Calculated properties

1. ZnRu2Ti3 in P4/mmm: r2SCAN+SOC V/N 14.7 Å³/atom
2. SrBaSTe in R3m: DFT (PBEsol) V/N 33.7 Å³/atom
3. CoAuSn4 in P4/mmm: r2SCAN meta-GGA V/N 22.1 Å³/atom
4. CrAu2O2 in P-3m1: HSE06 hybrid DFT V/N 13.1 Å³/atom
5. Nb4S3Se2Te3 in P3m1: r2SCAN+rVV10 V/N 23.1 Å³/atom
6. MgCu2B2 in I4/mmm: r2SCAN+rVV10 V/N 10.5 Å³/atom
7. NaFePb2O6 in R3: MACE-MPA-0 (machine-learned potential) V/N 13.5 Å³/atom
8. dicopper tin trisulfide in Cmc2_1: HSE06 hybrid DFT V/N 20.4 Å³/atom; vs experiment: Cu2SnS3 (Cc): volume 20.06 Å³/atom (293 K, diffraction)
9. GeSi3 in Pmmn, biaxially strained by +3% in the (001) plane: DFT-LDA V/N 21.0 Å³/atom
10. TaRhRu in P63/mmc: DFT (PBEsol) V/N 14.8 Å³/atom
11. hollandite titanium(IV) oxide: PET-OMat-S (machine-learned potential) V/N 13.2 Å³/atom; vs experiment: TiO2 (P42/mnm): volume 10.41 Å³/atom (diffraction)
12. RhKSe2 in P-3m1: HSE06 hybrid DFT V/N 23.0 Å³/atom
13. NaLuSSe in R-3m: DFT (PBEsol) V/N 23.1 Å³/atom
14. Ti6BAs2 in P-62m: r2SCAN meta-GGA V/N 14.8 Å³/atom
15. SnGa2MgN4 in I-42m: DFT (PBEsol) V/N 12.6 Å³/atom
16. HfIr2Ga in I4/mmm: PET-OMat-S (machine-learned potential) V/N 15.9 Å³/atom
17. WAl5 in R32, +1.2% uniaxial strain along [1-100]: EAM (force field) (remark: doubtful: it relaxed to a cell whose proportions differ from the given one's by over 8%) V/N 17.1 Å³/atom
18. RhRuReGe in F-43m: vdW-DF2 V/N 15.9 Å³/atom
19. B20 nickel monosilicide in P2_13, +1.2% strain applied along the [111] axis: DFT-LDA V/N 10.9 Å³/atom; vs experiment: unstrained NiSi (Pnma): volume 12.09 Å³/atom (diffraction)
20. RhPt3 in Pm-3m, pressurized to 6 GPa: MS0 V/N 14.2 Å³/atom
21. YPdZnGe2 in I-4m2: HSE06 hybrid DFT V/N 18.0 Å³/atom
22. Sn3Se4Te2 in P-3m1, -0.8% strain applied along the [11-20] axis: r2SCAN+D3(BJ) V/N 28.2 Å³/atom
23. GaIn3P3As in Amm2, biaxially strained by +1% in the (001) plane: DFT-LDA V/N 24.4 Å³/atom
24. TiSiO4 in I-4m2: DFT (PBEsol) V/N 20.6 Å³/atom
25. HgCs2Se in Fm-3m: vdW-DF V/N 40.8 Å³/atom
26. Si4C3Ge in Pmm2, at 6 GPa: r2SCAN meta-GGA V/N 11.9 Å³/atom
27. In4Te2SeS in R3m: rVV10 V/N 32.8 Å³/atom
28. AlInSc2N4 in P3m1: LDA+SOC V/N 13.1 Å³/atom
29. Cu2RhTa in I-4m2: MS1 V/N 13.4 Å³/atom
30. Al4PtRu3 in Pmmm: HSE06 hybrid DFT V/N 13.3 Å³/atom
31. ZrBiCuS4 in Imma, pressurized to 2 GPa: r2SCAN+SOC V/N 21.8 Å³/atom
32. zircon-type thorium(IV) silicate: r2SCAN meta-GGA V/N 13.5 Å³/atom; vs experiment: volume 13.39 Å³/atom (diffraction)